Computed values

Task: estimate the r2SCAN result for TiO2 (C2/m).
Answer: E_form -3.26 eV atom⁻¹
Experiment gives TiO2 (phase not stated) a formation enthalpy of -944.7 kJ/mol (298 K).

Task: estimate the r2SCAN+rVV10 result for CaCd2As2 (P-3m1).
Answer: bulk modulus B 58 GPa

Task: estimate the r2SCAN result for AgPbVO4 (P-1).
Answer: E_form -1.72 eV atom⁻¹

Task: estimate the the learned potential PET-OMATPES, at its own relaxed structure and not DFT's result for YFeAsN (Cmcm).
Answer: MLIP-relaxed volume 15.68 Å³/atom, MLIP formation energy (MLIP-relaxed structures) -0.859 eV atom⁻¹ and energy relative to competing phases from a machine-learning potential at its own optimized geometries 187 meV atom⁻¹

Q: What does r2SCAN give for Li2MnRhP2 (P4/nmm)?
A: The volume per atom is 15.4 Å³/atom.

Q: What does r2SCAN+U give for KMnWF6 (R3)?
A: The E_form is -2.79 eV atom⁻¹.

Task: estimate the r2SCAN+rVV10 result for Cu2PtCl6 (P2_1/c).
Answer: ρ_calc 4.40 g/cm^3 and cohesive energy 3.19 eV atom⁻¹

Task: estimate the r2SCAN+rVV10 result for KCu4S4 (Cmmm).
Answer: E_form -0.45 eV atom⁻¹

Q: What does r2SCAN+rVV10 give for RbTlSe2 (R-3m)?
A: The volume per atom is 30.0 Å³/atom.

Task: estimate the r2SCAN result for Sc3Os3Cu2Be (Imma).
Answer: ρ_calc 10.22 g/cm^3, cohesive energy 5.71 eV atom⁻¹ and Fermi-level density of states 0.564 per eV per atom

Q: What does r2SCAN+rVV10 give for Li2GeF6 (P4_2/mnm)?
A: The computed energy band gap is 7.26 eV.

Q: What does r2SCAN+rVV10 give for HgCdS2 (P3m1)?
A: The bulk modulus B is 62 GPa.

Task: estimate the spin-polarised G0W0@HSE06 (with PBE+U's spin-orbit coupling added) result for CdVF4 (P21/c) (start: HSE06).
Answer: SOC-corrected G₀W₀ bandgap (HSE06 starting point) 3.35 eV, CBM spin splitting (G0W0+SOC, HSE06 starting point) 0.09 eV and separation between the CBM and the lowest empty d state in spin-orbit-corrected one-shot GW starting from HSE06 4.01 eV

Task: estimate the r2SCAN+U+rVV10 result for Tl2FeCl5 (Cmcm).
Answer: E_form -1.11 eV atom⁻¹

Task: estimate the PBE result for CaB2O4 (I-4).
Answer: volume per atom 9.7 Å³/atom
Experimentally, CaB2O4 (Pccn) has a volume of 10.35 Å³/atom (diffraction).

Task: estimate the r2SCAN+U result for FeB2O4 (I-4).
Answer: ρ_calc 3.94 g/cm^3

Task: estimate the r2SCAN result for UCo2Si2 (I4/mmm) (no spin).
Answer: volume per atom 14.0 Å³/atom

Task: estimate the r2SCAN result for Ba3CaTa2O9 (P-3m1).
Answer: ρ_calc 7.21 g/cm^3, energy relative to the most stable decomposition products -70 meV atom⁻¹ and cohesive energy 6.66 eV atom⁻¹

Task: estimate the r2SCAN+rVV10 result for Na2BeS2 (Ibam).
Answer: ρ_calc 2.19 g/cm^3, energy relative to the most stable decomposition products -24 meV atom⁻¹ and cohesive energy 3.75 eV atom⁻¹

Task: estimate the r2SCAN result for pavonite (AgBi3S5).
Answer: net magnetization 0.00 μB/atom

Q: What does r2SCAN give for LiBe3AlO5 (P6_3mc)?
A: The net magnetization is 0.00 μB/atom.

Q: What does LDA give for RbPt4Pb (Cmmm)?
A: The E_form is -0.10 eV atom⁻¹.

Q: What does PBE give for TmBr3 (R-3)?
A: The volume per atom is 40.2 Å³/atom.

Q: What does r2SCAN+D4 give for (AsCl4)(AsF6) (P4/n)?
A: The volume per atom is 19.0 Å³/atom.

Task: estimate the r2SCAN result for LiBe4Zn (F-43m).
Answer: net magnetization 0.00 μB/atom

Q: What does r2SCAN give for NiBe (Fd-3m)?
A: The E_form is -0.19 eV atom⁻¹.

Task: estimate the HSE06 result for Na3CuSeCl2 (P6_3/mmc).
Answer: computed lowest direct bandgap 1.76 eV

Q: What does r2SCAN give for Gd2Pt (Pnma)?
A: The net magnetization is 5.08 μB/atom.

Task: estimate the HSE06 result for Cs2Zn3S4 (C2/c).
Answer: computed lowest direct bandgap 3.24 eV, ρ_calc 4.10 g/cm^3 and energy relative to the most stable decomposition products 42 meV atom⁻¹
When Cs2Zn3S4 (Cs2Mn3S4 type, Ibam) is measured, the density is 4.22 g/cm³ (directly measured density).

Task: estimate the PBE result for Zr3BSb (Pm-3m).
Answer: volume per atom 19.9 Å³/atom

Task: estimate the r2SCAN+U result for LiV(PO4)F2 (P-1) (element: Li).
Answer: mean binding energy of the Li 4.50 eV per atom, mean voltage for removing all the Li 4.50 V, swelling with the Li, against the emptied crystal 15.0 %, energy above rivals with all the Li removed 46 meV per atom and mean voltage of taking out all its Li 4.50 V

Q: What does r2SCAN give for InSb (C2/m)?
A: The computed energy band gap is 0.00 eV.
In experiments on InSb (ZnS type, F-43m), the band gap is 0.17 eV (298 K).